formula	space group	system	method	remark	result	measured
Na3ScF2Br4	I4/mmm, No. 139	-	PET-MAD-S 1.6 (machine-learned potential)	-	E_form -2.4 eV/atom	-
molybdenum boride (Mo5B6)	Cmmm, No. 65	+1% biaxial strain in the (010) plane	DFT (PBEsol)	-	longest Mo–X distance (X = first-shell neighbor) 2.481 angstrom; strain perpendicular to the (010) plane -0.740 %	-
MoSSe	-	sheet, +1.6% uniaxial strain in its plane, at right angles to a shortest lattice vector	DFT-LDA	-	energy relative to the unstrained structure 2.735 meV atom⁻¹; uniaxial stress (tension positive) 1.949 N/m	-
vanadium palladium copper phosphide (V3Pd12Cu8P6)	Fm-3m, No. 225	-	DFT (PBE)	-	calculated E_g sampled on the k-grid (possibly larger than the full-zone gap, set to 0 when less than 0.1 eV) 0.00 eV	-
alpha-manganese sulfide	-	-	DFT (PBE)	not the ground state	net magnetization 2.2 μB per atom	-
Ta2O5	Pmmn	at 12 GPa	DFT (PBEsol)	-	calculated direct band gap 2.708 eV	Ta2O5 (Amm2) at ambient pressure: band gap = 4.0 eV (powder, diffuse reflectance)
Ge2NbZrO6	P4/mmm	-	SevenNet-0 (machine-learned potential)	-	E_form -1.9 eV/atom	-
HfTeO4	Cmmm, No. 65	-	DFT (PBEsol)	-	softest optical mode frequency at q = 0 (negative if unstable) -216.7 cm⁻¹	-